Computed values

| Crystal | Space group | Case | Method | Remark | Maximum zone-center phonon frequency (no LO-TO splitting) [cm^-1] | lab value |
|---|---|---|---|---|---|---|
| Nb2W5 | R-3m | - | PET-MAD-S 1.6 (machine-learned potential) | without LO-TO splitting | 219 | - |
| KPd2P2 | I4/mmm, tetragonal | - | BEEF-vdW | without LO-TO splitting | 268 | - |
| HfFeNiSi2 | I-4m2, tetragonal | - | PBEsol | without LO-TO splitting | 528 | - |
| MoPt4 | I4/m, tetragonal | (001) in-plane biaxial strain of -1% | PBEsol | without LO-TO splitting | 184 | - |
| Ti2WNi | Fm-3m | - | PBEsol | without LO-TO splitting | 279 | - |
| Ge5SnS5Te | P3m1, trigonal | -3.6% biaxial strain in (0001), no Poisson relaxation | rVV10 | without LO-TO splitting | 302 | - |
| RhTeS2 | C2/m | +1.6% biaxial strain in the (001) plane | PBEsol | without LO-TO splitting | 357 | - |
| NbF4 | I4/mmm, tetragonal | uniaxial [100] strain of +2%, laterally clamped | rVV10 | without LO-TO splitting | 598 | - |
| C15 NbCr2 | Fd-3m | +2.4% uniaxial strain along [110], other dimensions held | PET-OMat-S (machine-learned potential) | without LO-TO splitting | 370 | - |
| Cu3Si2 | R-3m, rhombohedral | - | SevenNet-l3i5 (machine-learned potential) | without LO-TO splitting | 365 | - |
| ZrPt2SSe5 | P3m1 | - | r²SCAN+D3(BJ) | without LO-TO splitting | 317 | - |
| ceria (CeO2) | - | strained +1.5% in shear between [001] and [110] | PBEsol+D4 | without LO-TO splitting | 441 | unstrained CeO2 (cubic fluorite, Fm-3m): highest zone-centre phonon = 462 cm⁻¹ (powder, Raman spectroscopy) |
| SnSTe | P63mc | -1% uniaxial strain along [1-100] | HSE06+D3(BJ) | without LO-TO splitting | 302 | - |
| Cd4SSe2Te | R3m, rhombohedral | (10-10) in-plane biaxial strain of +1% | MACE-MPA-0 (machine-learned potential) | without LO-TO splitting | 243 | - |
| ZrCoZn | Cmcm, orthorhombic | - | HISS | without LO-TO splitting | 260 | - |
| AlInGa2As3Sb | Amm2, orthorhombic | (001) in-plane biaxial strain of +3% | r²SCAN | without LO-TO splitting | 309 | - |
| PdAuAgSn2 | P3m1, trigonal | - | PBEsol | without LO-TO splitting | 177 | - |
| YCu2GeSi | I4mm, tetragonal | - | PET-OMat-S (machine-learned potential) | without LO-TO splitting | 371 | - |
| CaClI | C2/m, monoclinic | under an applied pressure of 0.5 GPa | r²SCAN+D3(BJ) | without LO-TO splitting | 248 | - |
| Ti3Ga | Pm-3n, cubic | - | r²SCAN | without LO-TO splitting | 347 | - |
| SrMg2S3 | P-3m1 | - | PET-MAD-S 1.6 (machine-learned potential) | without LO-TO splitting | 364 | - |
| TlZnRhI6 | P312, trigonal | with the lattice vectors of TlCdRhI6 | HSE06 | without LO-TO splitting | 203 | - |
| B2 CoAl | Pm-3m | +3% biaxial strain in the (111) plane | LDA | without LO-TO splitting | 365 | - |
| AlB4P4Sb | Imm2, orthorhombic | - | r²SCAN | without LO-TO splitting | 737 | - |